Q: What does PBE give for HfAl (space group P-6m2) (on the lattice of TiAl) (remark: without LO-TO splitting)?
A: The top zone-centre optical mode is 367 cm^-1.

Q: What does LDA give for B2 LaMg?
A: The electronic DOS in a window of about ±0.2 eV centered on the Fermi energy is 0.971 states/eV per atom and the mean carrier speed at the Fermi energy is 3.981 10⁵ m/s.

Task: estimate the r2SCAN result for an isolated sheet of WSSe.
Answer: computed bandgap 1.97 eV

Q: What does r2SCAN give for tantalum phosphide (TaP) (space group P-6m2)?
A: The atomic volume is 15.8 Å³ per atom.

Q: What does MACE-MPA-0 (machine-learned potential) give for platinum (Pt)?
A: The bulk modulus B is 250 GPa.
Measurements on it find a bulk modulus of 276 GPa (fcc, 298 K, annealed).

Q: What does PBE0@PBE give for high quartz (silica) (+2% uniaxial strain along [11-20])?
A: The computed lowest direct band-gap energy E_dir is 8.340 eV.
Measurements on unstrained SiO2 (P42/mnm) find an optical gap of 8.75 eV (single crystal, 290 K, optical absorption threshold).

Q: What does B3LYP give for cubic BaTiO3 (space group Pm-3m) (+1% biaxial strain in the (001) plane)?
A: The computed lowest direct band-gap energy E_dir is 3.387 eV.
In experiments on unstrained BaTiO3 (Pm-3m), the band gap is 3.41 eV (thermal gap from high-temperature equilibrium conductivity (above 600 C), conductivity minimum vs PO2).

Task: estimate the PBE+D3(BJ) result for Bi8Se3Te (space group P3m1).
Answer: formation enthalpy -0.15 eV/atom

Q: What does PBEsol give for barium indium niobate (Ba2InNbO6) (space group P4/mmm)?
A: The theoretical density is 6.747 g cm⁻³, the mean NN distance is 2.174 Å, the a-axis lattice constant is 4.121 Å, the unit-cell edge length c is 8.383 Å and the mean distance d_avg of the 2 nearest atoms from the Nb site is 1.926 Å.

Q: What does PBEsol give for Mg3Cd (space group Pm-3m) (on the lattice of Mg3Tm)?
A: The stiffness matrix element C44 is 9.58 GPa, the νH is 0.289, the speed of sound (longitudinal, polycrystalline) is 3.153 km/s, the transverse elastic wave velocity in the polycrystal is 1.716 km/s and the Debye temperature from elastic constants is 194.0 K.
Experimentally, unstrained Mg3Cd (P63/mmc) has a Debye temperature of 290 K (measured at about half the Debye temperature).

Task: estimate the PBE+D3(BJ) result for aluminum arsenide (AlAs) (+0.75% biaxial strain in the (001) plane).
Answer: atomic volume 23.0 Å³ per atom
In the lab, unstrained AlAs (F-43m) shows a volume of 22.67 Å³/atom (diffraction).

Q: What does PET-MAD-S 1.6 (machine-learned potential) give for Ge2BC2 (space group I4/mmm)?
A: The formation enthalpy is 0.99 eV/atom.